gadolinium orthoferrite (GdFeO3): calculated and measured properties

Curie-Weiss temperature. Calculations give -296 K with DFT (r2SCAN). In the lab it is -4.3 K.

Volume. Calculations give 10.01 Å³/atom with DFT (LDA), 11.39 Å³/atom with r2SCAN+D4, 11.19 Å³/atom with HSEsol, 11.95 Å³/atom with revPBE, 11.33 Å³/atom with PBEsol, at 300 K with vibrations, on the crystal relaxed again in that, 11.54 Å³/atom with r2SCAN+U, 11.5 Å³/atom with revPBE+D3, 11.81 Å³/atom with rVV10, 11.47 Å³/atom with DFT (r2SCAN), 11.2 Å³/atom with DFT (PBEsol), 11.69 Å³/atom with DFT (PBE), 11.48 Å³/atom with hybrid DFT (HSE06), 11.36 Å³/atom with r2SCAN+rVV10 and 11.49 Å³/atom with PBE0. In the lab it is 11.50 Å³/atom (diffraction).